Compound	Space group	System	Method	Remark	Result	measured
Lu2Ru2O7	Fd-3m	interstitial Mg	r2SCAN meta-GGA	may include the filling of a band	binding energy E_b of one inserted Mg atom 0.37 eV; intercalation voltage for one added Mg atom 0.18 V	-
Ta₃SnC(130) surface	Cmcm, #63	-	r2SCAN meta-GGA	-	workfunction 4.2 eV	-
TlAs3O8	P-3	-	r2SCAN meta-GGA	-	cell volume per atom 15 Å3/atom	-
MoPd	Pmma, #51	-	r2SCAN meta-GGA	-	calculated bandgap energy 0.0 eV	-
Pd₅TlAs(112) surface	P4/mmm, #123	sites: 1	RPA, on RPBE's structures	-	ΔE_H* (RPA) -0.54 eV; ΔE_S* (RPA) -0.96 eV; RPA adsorption energy of H relative to that of S 0.42 eV	-
Hf2B3	Cmcm	interstitial Be	r2SCAN meta-GGA	with one B atom pushed out of its site	partial atomic volume of a single added Be atom 11.4 Å3	-
CaNdTe₂	P4/mmm, #123	-	r²SCAN+rVV10	-	mass density 5.76 g/cm3; decomposition energy ΔE_d (compound minus competing phases) 24 meV/atom; DOS at the Fermi level 0.33 per eV per atom	-
YPd5P	P4/mmm	(113) surface	r2SCAN meta-GGA	-	workfunction 4.4 eV	-
δ′-SrSiO3	P21/c	-	HSE06 hybrid DFT	-	calculated lowest direct bandgap 6.53 eV; bandgap calculated with spin–orbit coupling (SOC) 6.51 eV	-
monoclinic zirconium oxide	-	spin-restricted	r2SCAN meta-GGA	-	cell volume per atom 12 Å3/atom	ZrO2 (P21/c): volume = 11.70 Å³/atom (diffraction)
MnAl6	Cmcm	compare: mixture	LDA against the same mixture relaxed again	-	energy above the competing phase assemblage in the local-density approximation -32 meV/atom	-
CaIr₂O₆	P3̄1m, #162	V_O⁰	HSE06 hybrid DFT	-	total magnetic moment change ΔM upon vacancy formation 0.00 Bohr magnetons	-
potassium tetraperoxoniobate (K₃Nb(O₂)₄)	I4̄2m, #121	-	r2SCAN meta-GGA	-	mass density 3.12 g/cm3; decomposition energy ΔE_d (compound minus competing phases) 96 meV/atom; crystal binding energy relative to isolated atoms 4.16 eV atom⁻¹	-
stannite Cu₂HgSiTe₄(102) surface	-	-	r²SCAN+rVV10	-	surface energy γ 0.5 J/m^2	-
CaCd2As2	P-3m1	-	r2SCAN meta-GGA	-	mass density 5.69 g/cm3; decomposition energy ΔE_d (compound minus competing phases) -86 meV/atom; crystal binding energy relative to isolated atoms 2.74 eV atom⁻¹	density = 5.74 g/cm³ (CaAl2Si2 type, X-ray density, X-ray diffraction)
orthorhombic strontium zirconium oxide(001) surface	Pnma, #62	-	the study of adsorption in HSE06+D4 (starting from r²SCAN's structures)	-	energy change on hydrogen adsorption using the HSE06 hybrid functional with Grimme's D4 dispersion 0.82 eV	-
CdGaSbTe	R3m, #160	V_Te⁰, Te-rich	r²SCAN+rVV10	-	formation enthalpy 2.2 eV	-
Sc₄RhIn₃	P4/mmm, #123	-	r2SCAN meta-GGA	the magnetic order is undecided	largest atomic magnetic moment 0.39 Bohr magnetons; magnetization 0.00 T; absolute value of the spin polarization at E_F 0.00 %; lowest energy among non-FM spin configurations, referenced to FM -3 meV per magnetic atom	-
Ho2SiI2	R-3m	-	r²SCAN+rVV10	-	cell volume per atom 32 Å3/atom	-
Pd₄InSb(110) surface	Pnma, #62	-	r2SCAN meta-GGA	-	workfunction 4.5 eV	-
Sr₃CaO₄	Pm3̄m, #221	Mnᵢ	r²SCAN, against HSE06's band edges	-	depth of the donor charge transition level from the CBM 0.73 eV; acceptor transition level relative to the valence band maximum 4.81 eV; energy separation between the deepest defect level and the nearest band edge 1.54 eV	-
Ti₅In₂C₃	R3̄m, #166	-	r2SCAN meta-GGA	-	total magnetic moment per atom 0.0 μ_B/atom	-
kawazulite (Bi₂Te₂Se)	-	Cᵢ	r²SCAN+rVV10, against HSE06's band edges	-	depth of the donor charge transition level from the CBM 0.27 eV; energy separation between the deepest defect level and the nearest band edge 0.27 eV	-
ZrAl2Si	I-4m2	(112) surface	r2SCAN meta-GGA	-	surface energy γ 1.4 J/m^2	-